We ran PBEsol on orthorhombic Co3 Nb4 Rh1 in No. 42 and found that its mean atomic volume is 14.2 Å^3/atom.

We ran PBEsol on tetragonal B2 Co1 La1 Ru1 in No. 119 and found that its mean atomic volume is 14.2 Å^3/atom.

We ran HSE06 on Tl2PtCl5Br in I4mm and found that its mean atomic volume is 28.6 Å^3/atom.

When monoclinic B1 Ca3 Ir2 in No. 15 is calculated with PBEsol, the mean atomic volume is 21.4 Å^3/atom.

We ran PBEsol on CuAl2-type Ta2Ni and found that its mean atomic volume is 15.2 Å^3/atom. Experimentally, it has a volume of 15.55 Å³/atom (diffraction).

We ran r2SCAN on monoclinic Au4 Cu2 Sr3 in No. 12 and found that its mean atomic volume is 24.4 Å^3/atom.

We ran PBEsol on tetragonal Au1 La1 Pd1 Sn2 in No. 129 and found that its mean atomic volume is 22.8 Å^3/atom.

We ran MACE-MPA-0 (machine-learned potential) on chalcopyrite ZnGeP2 in I-42d and found that its mean atomic volume is 20.6 Å^3/atom. As measured, ZnGeP2 (I-42d) has a volume of 20.05 Å³/atom (diffraction).

We ran MACE-MPA-0 (machine-learned potential) on monoclinic Pd3 Pt2 Zn2 in No. 12 and found that its mean atomic volume is 15.0 Å^3/atom.

We ran PBEsol on Nb4Ru5Zn in P4/mmm and found that its mean atomic volume is 15.0 Å^3/atom.

We ran HSE06 on BaSrMg12Zn8 in P-6m2 and found that its mean atomic volume is 22.1 Å^3/atom.

When orthorhombic Bi1 Nb1 Sc1 in No. 69 is calculated with r2SCAN, the mean atomic volume is 22.3 Å^3/atom.